{"formula": "AlCu2InNb8", "sg": "P422, No. 89", "xc": "AM05", "remark": "doubtful: it includes the strain energy of another functional's geometry", "energy relative to the composition-weighted average of Nb4CuIn and Nb4CuAl in their I422 forms [meV per atom]": -9.013}
{"formula": "CuZnZr2", "sg": "P4/mmm, No. 123", "xc": "HSE", "lowest q = 0 optical phonon frequency ν_opt (minus sign if imaginary) [1/cm]": 111.2}
{"formula": "CuLi5O4", "sg": "C2/m, No. 12", "case": "biaxial ε_∥ = -0.5%, (100) plane", "xc": "r²SCAN", "energy relative to the unstrained structure [meV per atom]": 0.250, "mean in-plane stress (negative in compression) [GPa]": -0.856}
{"formula": "Cd3HgSe3Te", "sg": "P3m1", "xc": "LDA", "ΔH_f [eV/atom]": -0.4}
{"formula": "Cs2CaI3Cl", "sg": "Immm", "xc": "r²SCAN+D3(BJ)", "computed band gap [eV]": 4.8}
{"formula": "MgAu2ZnGa", "sg": "P3m1", "xc": "BEEF-vdW", "DOS within ~0.2 eV of E_F [states/eV per atom]": 0.275}
{"formula": "Na2O4Te", "sg": "I-42m, No. 121", "xc": "GGA-PBEsol", "mean atomic volume [Å3/atom]": 19, "experimental value": "Na2O4Te (Pbcn): volume = 13.22 Å³/atom (diffraction)"}
{"formula": "F6HgRb2Zn", "sg": "Fm-3m, No. 225", "xc": "vdW-DF-cx", "remark": "doubtful: it includes the strain energy of another functional's geometry", "ΔH_f [eV/atom]": -2.5}
{"formula": "MnFe2Ga3", "sg": "Cmmm", "xc": "PET-OMat-S (machine-learned potential)", "bulk elastic modulus [GPa]": 98}
{"formula": "beta-HfNBr", "sg": "R-3m", "xc": "LDA", "mean atomic volume [Å3/atom]": 18, "experimental value": "HfNBr (Pmmn): volume = 21.12 Å³/atom (diffraction)"}
{"formula": "Al5P3Sb2", "sg": "R3m", "xc": "GGA-PBEsol", "Hill-averaged shear modulus G_H [GPa]": 36.73, "E_VRH [GPa]": 93.68, "elastic stiffness constant C11 [GPa]": 124.5, "elastic stiffness constant C12 [GPa]": 43.37, "elastic stiffness constant C13 [GPa]": 37.75, "elastic stiffness constant C33 [GPa]": 139.2}
{"formula": "NaP2RbZn2", "sg": "P4mm, No. 99", "xc": "PET-MAD-S 1.6 (machine-learned potential)", "Hill-averaged shear modulus G_H [GPa]": 19.83, "E_VRH [GPa]": 49.05, "elastic stiffness constant C11 [GPa]": 83.73, "elastic stiffness constant C12 [GPa]": 12.39, "elastic stiffness constant C13 [GPa]": 16.43, "elastic stiffness constant C33 [GPa]": 38.03}
{"formula": "AsF6Na", "sg": "R-3, No. 148", "xc": "WC", "mean atomic volume [Å3/atom]": 13}
{"formula": "LiNbO3-type O3TiZn", "sg": "R3c, No. 161", "case": "uniaxial [0001] strain of -1.5%", "xc": "r²SCAN", "energy relative to the unstrained structure [meV per atom]": 1.544, "uniaxial stress (+ tensile, − compressive) [GPa]": -3.216}
{"formula": "PtNi3", "sg": "R-3m", "case": "+3% shear strain between [1-100] and [0001]", "xc": "r²SCAN", "computed band gap [eV]": 0.0}
{"formula": "CuO", "sg": "P42/mmc, No. 131", "case": "biaxial ε_∥ = +1.5%, (100) plane", "xc": "HSE", "lowest q = 0 optical phonon frequency ν_opt (minus sign if imaginary) [1/cm]": 169.3}